DFT results

Compound & Symmetry & System & Functional & Calculated VBM–CBM gap [eV] & experiment \\
\hline
rhombohedral ZrSeTe & R3m & - & DFT (PBE) & 0.00 & - \\
Nb2O5 & P2/m & - & PBE0@PBE & 4.25 & band gap = 3.1 eV (monoclinic, powder, diffuse reflectance spectroscopy) \\
tetragonal GaInSc$_2$N$_4$ & P4/mmm & - & DFT (PBEsol) & 0.29 & - \\
rhombohedral ordered Ga$_{1.5}$Al$_{0.5}$O$_3$ & R3 & - & PBE0@PBE & 5.40 & Ga1.5Al0.5O3 (alloy, monoclinic beta, C2/m): band gap = 5.15 eV (film, XPS energy loss onset) \\
hcp Co & - & (0001)-plane biaxial strain: -0.8% & r2SCAN meta-GGA & 0.00 & unstrained Co (P63/mmc): band gap = 0 eV (a metal, no gap) \\
WMoS2Se2 & P3m1 & +1% uniaxial strain along [11-20] & HSE06@PBE & 1.15 & WMoS2Se2 (alloy, P63/mmc): optical gap = 1.74 eV (nanostructure, UV-Vis absorbance) \\
WSSe & - & nanosheet, uniaxial Δa/a$_0$ = +4%, with a the shortest lattice vector & WC & 1.36 & - \\
3C-SiC & F-43m & at 10 GPa & PBE0@PBE & 2.88 & SiC (3C, F-43m) at ambient pressure: band gap = 2.2 eV (bulk) \\